DFT results

SevenNet-l3i5 (machine-learned potential) run on Sr3Zr2PbO9 in P4/mmm finished: average volume per atom = 15 A^3/atom
DFT (PBEsol) run on NbTaO5 in #10 finished: average volume per atom = 12 A^3/atom
DFT (PBEsol) run on GaSc2B3N6 in #8 finished: average volume per atom = 10 A^3/atom
DFT (PBE) run on CuO in Fm-3m, at 12 GPa finished: average volume per atom = 9 A^3/atom; vs experiment: CuO (C2/c) at ambient pressure: volume 10.11 Å³/atom (diffraction)
PET-OMat-S (machine-learned potential) run on Cd3Mg2O5 in #119, under 12 GPa finished: average volume per atom = 14 A^3/atom
PBE+D3(BJ) run on ZnPb3O4 in P4mm finished: average volume per atom = 18 A^3/atom
DFT (LDA) run on In3AlGa4P8 in #160 finished: average volume per atom = 22 A^3/atom
DFT (LDA) run on ScBN2 in P-6m2 finished: average volume per atom = 13 A^3/atom
r2SCAN+rVV10 run on PtS2 in P-3m1 (remark: doubtful: it relaxed to a cell whose proportions differ from the given one's by over 8%) finished: average volume per atom = 19 A^3/atom; vs experiment: volume 18.26 Å³/atom (diffraction)
DFT (PBEsol) run on dhcp aluminum in #194, under 3 GPa finished: average volume per atom = 16 A^3/atom; vs experiment: Al (Fm-3m) at ambient pressure: volume 16.60 Å³/atom (diffraction)
rigid-ion Morse (force field) run on monoclinic zirconia in #14 finished: average volume per atom = 12 A^3/atom; vs experiment: volume 11.88 Å³/atom (diffraction)
RPBE run on KAgO in F-43m finished: average volume per atom = 21 A^3/atom; vs experiment: KAgO (I-4m2): volume 22.20 Å³/atom (diffraction)
PET-OMat-S+D3(BJ) (machine-learned potential) run on Ga2In2Se3Te in #156, (0001)-plane biaxial strain: -4.5% finished: average volume per atom = 26 A^3/atom
GFN1-xTB (tight binding) run on AlGa3O6 in #8, under 8 GPa finished: average volume per atom = 10 A^3/atom
DFT (PBE) run on InGaAs2 in Cm finished: average volume per atom = 27 A^3/atom
DFT (PBE) run on CoPd in #164 (remark: not the ground state) finished: average volume per atom = 13 A^3/atom